DFT results

B2La3Mn4Ni9 [P6/mmm, no. 191] by PBE -> magnetic moment per atom 0.83 μ_B/atom
rock-salt CaS [Fm-3m], at 1.5 GPa by PET-MAD-S 1.6 (machine-learned potential) -> average volume per atom 22.7 Å³ per atom [lab value: CaS (Fm-3m) at ambient pressure: volume 23.03 Å³/atom (diffraction)]
ordered Ge0.75Sn0.25 [P-3m1, no. 164] by PBE -> average volume per atom 26.9 Å³ per atom
AgAl3 [R-3m, no. 166] by PBE (remark: doubtful) -> density of states within about 0.2 eV of the Fermi energy 0.364 states/eV per atom
AlAsGa3P2Sb [Aem2, no. 39] by PBEsol (remark: doubtful) -> CBM effective mass 0.15 m₀
InN2Y [C2/m, no. 12], +2% uniaxial deformation along [100], cell otherwise fixed by MACE-MPA-0 (machine-learned potential) -> energy relative to the unstrained structure 5.007 meV per atom, applied uniaxial stress (σ > 0 for tension) 5.656 GPa
ordered AlP0.25As0.75 [R3m, no. 160] by LDA -> lowest Γ-point phonon frequency excluding acoustic modes (imaginary reported as negative) 61.22 cm-1
rutile HfO2 by WC -> calculated band gap 3.84 eV [lab value: HfO2 (monoclinic, P21/c): band gap 5.8 eV]
rock salt OZn by PBE -> average volume per atom 10.2 Å³ per atom [lab value: OZn (P63mc): volume 11.90 Å³/atom (298 K, diffraction)]
MoO9W2 [Cmmm, no. 65], ε_biax = -0.8% in the (001) plane by PBEsol -> average volume per atom 14.8 Å³ per atom
β-NNb2 [P-31m, no. 162], ε_biax = +2.4% in the (0001) plane by PBEsol -> unit-cell edge length a 5.389 angstrom, c lattice constant 4.851 angstrom, volumetric mass density 8.159 g/cm³, average nearest-neighbor distance ⟨dNN⟩ 2.165 angstrom, minimum first-shell coordination distance d_min of N 2.164 angstrom, longest center-to-vertex distance in the N coordination polyhedron 2.169 angstrom [lab value: unstrained NNb2 (P-31m): a = 5.267, c = 4.987 Å; unstrained NNb2 (phase not stated): density 8.08 g/cm³]
NiO6Sr2Te [I4/m, no. 87] by PBE+U -> average volume per atom 12.8 Å³ per atom [lab value: NiO6Sr2Te (C2/m): volume 12.33 Å³/atom (diffraction)]